DFT results

At the HSE06 level, the point defect W<sub>Nb</sub> in rhombohedral NbCsCl<sub>6</sub> in #166 (sublattice concentration 1/4) shows a calculated width of the largest electronic gap close to E<sub>F</sub> of 1.476 eV, a net magnetic moment of the simulation cell (spin only) of 1 μ_B and a highest spin magnetic moment among all atomic sites of 0.777 μ_B. According to PBEsol, the neutral point defect V<sub>Sr</sub> in rhombohedral BiSrBaAt in #160 (28 atoms/cell) has a calculated width of the largest electronic gap close to E<sub>F</sub> of 0.713 eV and a calculated ε(lowest unoccupied) − ε(highest occupied) of 0.148 eV. At the r2SCAN+rVV10 level, the point defect Re<sub>Zn</sub> in spinel Ga<sub>2</sub>ZnO<sub>4</sub> in #227 (sublattice concentration 1/4) shows a calculated width of the largest electronic gap close to E<sub>F</sub> of 3.021 eV and a calculated ε(lowest unoccupied) − ε(highest occupied) of 0.000 eV. At the r2SCAN level, the point defect Se<sub>Bi</sub> in cubic Bi<sub>4</sub>Au<sub>3</sub>La<sub>3</sub> in #220 (sublattice concentration 1/16) shows a calculated width of the largest electronic gap close to E<sub>F</sub> of 0.518 eV and a calculated ε(lowest unoccupied) − ε(highest occupied) of 0.000 eV. At the HSE06 level, a neutral S vacancy (4-fold site) in KAuS3 in C2/c (30-atom cell) shows a calculated width of the largest electronic gap close to E<sub>F</sub> of 2.350 eV and a calculated ε(lowest unoccupied) − ε(highest occupied) of 2.350 eV. According to r2SCAN+rVV10, LiNbO3-type ZnGeO3 in R3c has a calculated width of the largest electronic gap close to E<sub>F</sub> of 2.523 eV and a calculated ε(lowest unoccupied) − ε(highest occupied) of 2.523 eV. According to HSE06, the point defect Sn<sub>Si</sub> in cubic SrSiO<sub>3</sub> in #221 (sublattice concentration 1/8) has a calculated width of the largest electronic gap close to E<sub>F</sub> of 4.290 eV and a calculated ε(lowest unoccupied) − ε(highest occupied) of 4.290 eV. According to B3PW91, monoclinic ordered AlP<sub>0.375</sub>As<sub>0.25</sub>Sb<sub>0.375</sub> in #8 has a calculated width of the largest electronic gap close to E<sub>F</sub> of 1.604 eV and a calculated ε(lowest unoccupied) − ε(highest occupied) of 1.604 eV. Experimentally, undoped Al2O3 (α, R-3c) has a band gap of 8.8 eV (direct). At the TPSSh level, Al-site vanadium in Rh2O3(II)-type Al<sub>2</sub>O<sub>3</sub> (x_V = 12.5%) shows a calculated width of the largest electronic gap close to E<sub>F</sub> of 2.161 eV, a calculated ε(lowest unoccupied) − ε(highest occupied) of 2.161 eV, a net magnetic moment of the simulation cell (spin only) of 2 μ_B and a highest spin magnetic moment among all atomic sites of 1.823 μ_B. In experiments on undoped Ta2O5 (phase not stated), the band gap is 4.0 eV. At the r2SCAN level, Si substituting for O (site 1 of 3) in Ta2O5 in Pmmn (5% Si) shows a calculated width of the largest electronic gap close to E<sub>F</sub> of 1.318 eV and a calculated ε(lowest unoccupied) − ε(highest occupied) of 0.567 eV. At the PBEsol level, S substituting for As (site 1 of 4) in Ga2Al2B3As7 in I-4m2 (7.14% S) (remark: doubtful: the moment doesn't fit the electron count, so bands are partly filled on this k-mesh) shows a calculated width of the largest electronic gap close to E<sub>F</sub> of 0.208 eV and a calculated ε(lowest unoccupied) − ε(highest occupied) of 0.000 eV. At the HSE06 level, Zn substituting for Ga (site 2 of 5) in Ga5Al2Sb7 in Cm (1 in 15) shows a calculated width of the largest electronic gap close to E<sub>F</sub> of 0.781 eV and a calculated ε(lowest unoccupied) − ε(highest occupied) of 0.000 eV. When Mg3N2 (Ia-3) is measured, the band gap is 2.8 eV. According to HSE06, α-Mg<sub>3</sub>N<sub>2</sub> has a calculated width of the largest electronic gap close to E<sub>F</sub> of 2.759 eV and a calculated ε(lowest unoccupied) − ε(highest occupied) of 2.759 eV. According to r2SCAN, the neutral point defect Se<sub>Pb</sub> (site 1 of 2) in monoclinic Pb<sub>6</sub>Se<sub>5</sub>Te in #12 (36 atoms/cell) has a calculated width of the largest electronic gap close to E<sub>F</sub> of 0.413 eV and a calculated ε(lowest unoccupied) − ε(highest occupied) of 0.000 eV. According to HSE06, the neutral point defect F<sub>i</sub> in monoclinic Al<sub>4</sub>N<sub>3</sub>P in #6 (32 atoms/cell) (remark: doubtful) has a calculated width of the largest electronic gap close to E<sub>F</sub> of 1.384 eV, a net magnetic moment of the simulation cell (spin only) of 0.000 μ_B and a highest spin magnetic moment among all atomic sites of 0.000 μ_B. According to PBEsol, monoclinic AgAuK<sub>2</sub>O<sub>4</sub> in #6 has a calculated width of the largest electronic gap close to E<sub>F</sub> of 0.753 eV and a calculated ε(lowest unoccupied) − ε(highest occupied) of 0.753 eV.